First-principles data

formula & space group & system & method & remark & result & measured \\
\hline
LiAuF6 & #148 & - & r²SCAN & - & lowest Γ-point phonon frequency excluding acoustic modes (imaginary reported as negative) 125.7 cm-1 & - \\
Sr3ZrSn2O9 & Pmm2 & - & vdW-DF-cx & doubtful & formation energy from the elements -2.9 eV per atom & - \\
LaFe3Si2 & P6/mmm & spins alternating (0001) planes & r²SCAN & - & net magnetization 0.0 μ_B/atom & - \\
Mo3Re & #123 & - & LDA & - & density of electronic states g(E) within roughly 0.2 eV on either side of the Fermi level 0.856 states/eV per atom; mean carrier speed at the Fermi energy 5.199 10⁵ m/s & - \\
Ag2TaNbO6 & #146 & - & GGA-PBEsol & - & theoretical smallest valence-to-conduction band gap at the same k-point 2.009 eV & - \\
cinnabar HgTe & - & - & PET-OMat-S (machine-learned potential) & - & cell volume per atom 34 Å³ per atom & HgTe (F-43m): volume 33.85 Å³/atom (diffraction) \\
cubic CsPbF3 & #221 & ε_biax = +1.5% in the (001) plane & PBE+D3(BJ) & - & theoretical band gap 2.8 eV & - \\
Sc2Y3In3O12 & #146 & - & RPBE & - & electron effective mass 0.42 m_0 & - \\
TaReSe4 & #187 & - & PBE+D3(BJ) & - & density of electronic states g(E) within roughly 0.2 eV on either side of the Fermi level 0.700 states/eV per atom; spin polarisation near the Fermi level 9.58 %; largest atomic spin magnetic moment 0.379 μB & - \\
antiperovskite ZnCNi3 & - & - & GGA-PBEsol & without LO-TO splitting & ω_max(Γ) 644 cm-1 & - \\
Ti2VCN2 & #156 & - & GGA-PBEsol & - & theoretical band gap 0.0 eV & - \\
FeB-type YNi & Pnma & at 5 GPa & PET-OMAD-S (machine-learned potential) & - & cell volume per atom 18 Å³ per atom & YNi (Pnma) at ambient pressure: volume 20.34 Å³/atom (diffraction) \\
Ag2I3 & #167 & at 4.5 GPa & GGA-PBEsol & - & cell volume per atom 27 Å³ per atom & - \\
ZrRuSiN & #160 & - & r²SCAN & - & cell volume per atom 14 Å³ per atom & - \\
beta′-MoO3 & - & ε_biax = -0.5% in the (001) plane & GGA-PBEsol & - & a 7.219 Å; lattice parameter b 7.612 Å; unit cell dimension c 10.65 Å; ρ 4.424 g cm⁻³; mean NN distance 1.770 Å; shortest center-to-vertex distance in the O coordination polyhedron 1.729 Å & MoO3 (P21/c): a = 7.425 Å (neutron powder diffraction, on the paper's own axes); unstrained MoO3 (orthorhombic, Pnma): density 4.6 g/cm³ \\
WS2 & - & atomically thin sheet, under an in-plane biaxial strain of +3% & Stillinger-Weber (force field) & - & strain energy 22.87 meV atom⁻¹; mean in-plane stress (σ_xx + σ_yy)/2 (negative in compression) 4.058 N/m & - \\
Mg2SnGeO6 & #146 & - & LAK & doubtful: it includes the strain energy of another functional's geometry & formation energy from the elements -2.4 eV per atom & - \\
WSnSi & Cm & - & PET-OMAD-S (machine-learned potential) & without LO-TO splitting & ω_max(Γ) 383 cm-1 & - \\
InAlN2 & Pna21 & - & PET-OMat-S (machine-learned potential) & - & cell volume per atom 13 Å³ per atom & - \\
SbSI & P21/m & - & r2SCAN+D3(BJ) & doubtful: it includes the strain energy of another functional's geometry & total energy with respect to the Pnma structure 30.91 meV atom⁻¹ & - \\
Al3As2P & #36 & - & PBE+D3 & - & theoretical smallest valence-to-conduction band gap at the same k-point 1.972 eV & - \\
Ba2Pd4PAs3 & #99 & - & GGA-PBE & - & formation energy from the elements -0.8 eV per atom & - \\
Mg3Se2S & #44 & - & PET-OMAD-S (machine-learned potential) & - & formation energy from the elements -1.3 eV per atom & - \\
LaLuO3 & #156 & ε_biax = +0.75% in the (0001) plane & PW91 & - & cell volume per atom 15 Å³ per atom & - \\